Simulation summary

* zinc-blende cadmium(II) selenide [F4̄3m], -1% biaxial strain in the (001) plane: DFT (PBE) hole mass (harmonic mean over directions) 0.139 m_e, energy relative to the unstrained cell 0.944 meV/atom, mean in-plane stress, positive in tension -0.427 GPa [measured: unstrained CdSe (P63mc): hole mass = 0.6 m_e]
* lithium gallium sulfide (LiGaS₂) [P3m1]: DFT (PBEsol) lowest optical phonon at the zone centre (negative if imaginary) 71.75 cm⁻¹
* TiTaNbAl₉ [Fmm2]: SevenNet-0 (machine-learned potential) bulk modulus 119 GPa
* MgCd₃Zn₂S₆ [P3m1], +2% biaxial strain in the (0001) plane: GLLB-SC hole mass (harmonic mean over directions) 0.564 m_e
* B2NP [R3m], -2% biaxial strain in the (0001) plane: PET-MAD-S 1.6 (machine-learned potential) energy relative to the unstrained cell 11.13 meV/atom, mean in-plane stress, positive in tension -10.37 GPa
* cubic calcium titanium oxide: LDA (VWN) calculated band gap 1.77 eV [measured: CaTiO3 (perovskite): band gap = 3.5 eV (approximate value)]
* WMoTeSe₃ [P1], +2% uniaxial strain along [001]: optB88-vdW hole mass (harmonic mean over directions) 0.997 m_e
* ScInGa₂O₆ [R3]: DFT (PBEsol) (remark: without LO-TO splitting) highest zone-center phonon 642 cm-1
* NbWMo [Fmm2], +1.2% biaxial strain in the (001) plane: DFT (PBEsol) lattice constant a 3.213 Å, lattice constant b 4.567 Å, lattice constant c 13.33 Å, density 12.65 g/cm³, mean distance to the nearest neighbour 2.711 Å, shortest distance from Nb to its first shell of neighbours 2.764 Å
* α-trisilicon tetranitride: non-SCC DFTB (tight binding) volume 10.4 Å³/atom [measured: volume = 10.49 Å³/atom (diffraction)]
* rhombohedral Ba₂BiTaO₆, +2% biaxial strain in the (0001) plane: DFT-LDA volume 15.6 Å³/atom
* PtCuSn₂ [Pnnm], +3% biaxial strain in the (001) plane: DFT-LDA density of states within about 0.2 eV of the Fermi level 0.386 states/eV per atom
* SrRuO3 [Cmcm]: PET-OMAD-S (machine-learned potential) volume 11.8 Å³/atom [measured: SrRuO3 (Pnma): volume = 12.08 Å³/atom (diffraction)]
* K5AgS3 [P-62m], -1.5% biaxial strain in the (0001) plane: DFT (PBEsol) volume 31.1 Å³/atom
* Sr₄Bi₂O [I4/mmm]: SevenNet-l3i5 (machine-learned potential) lowest optical phonon at the zone centre (negative if imaginary) -115.4 cm⁻¹
* D022 TaAl3 [I4/mmm]: vdW-DF-C09 volume 15.8 Å³/atom [measured: volume = 15.75 Å³/atom (293 K, diffraction)]